{"formula": "MgLiAgTiSe4", "sg": "I-4", "xc": "LDA", "atomic volume [Å³/atom]": 23.8}
{"formula": "Si5C", "sg": "P3m1", "xc": "PET-OMAD-S (machine-learned potential)", "atomic volume [Å³/atom]": 16.5}
{"formula": "Ga2S3", "sg": "Imm2", "xc": "PET-MAD-S 1.6 (machine-learned potential)", "atomic volume [Å³/atom]": 21.9, "experiment": "Ga2S3 (Cc): volume 21.34 Å³/atom (294 K, diffraction)"}
{"formula": "CuGeNO", "sg": "Pmmn", "xc": "MACE-MPA-0 (machine-learned potential)", "remark": "doubtful: it relaxed to a cell whose proportions differ from the given one's by over 8%", "atomic volume [Å³/atom]": 10.8}
{"formula": "NaRa2O6Cl", "sg": "Fm-3m", "xc": "PET-MAD-S 1.6 (machine-learned potential)", "atomic volume [Å³/atom]": 13.4}
{"formula": "MgZrIrNi", "sg": "F-43m", "xc": "rSCAN", "atomic volume [Å³/atom]": 15.7}
{"formula": "PtInF6", "sg": "C2/m", "xc": "rVV10", "atomic volume [Å³/atom]": 14.5}
{"formula": "Hf2N2O", "sg": "C2/m", "xc": "SevenNet-l3i5 (machine-learned potential)", "atomic volume [Å³/atom]": 13.6}
{"formula": "WO3", "sg": "Pbcn", "xc": "HSE06", "atomic volume [Å³/atom]": 13.8, "experiment": "WO3 (P21/c): volume 13.24 Å³/atom (diffraction)"}
{"formula": "YPd5Sn", "sg": "P4/mmm", "xc": "OFR2", "atomic volume [Å³/atom]": 17.7}
{"formula": "BaPdNiGa", "sg": "R3m", "xc": "r2SCAN+rVV10", "atomic volume [Å³/atom]": 22.0}
{"formula": "Cd2BeSSe2", "sg": "P3m1", "xc": "r2SCAN", "atomic volume [Å³/atom]": 23.6}
{"formula": "WN", "sg": "P6_3mc", "xc": "PBEsol", "atomic volume [Å³/atom]": 10.0, "experiment": "WN (P-6m2): volume 10.23 Å³/atom (diffraction)"}
{"formula": "Hf2NbTiN4", "sg": "Pmm2", "xc": "SevenNet-0 (machine-learned potential)", "atomic volume [Å³/atom]": 11.1}
{"formula": "ZrAuCl6", "sg": "P-1", "xc": "HSE06+D3(BJ)", "atomic volume [Å³/atom]": 24.6}
{"formula": "ordered In0.4Ga0.6N", "sg": "I-4m2", "xc": "r2SCANh", "atomic volume [Å³/atom]": 12.8}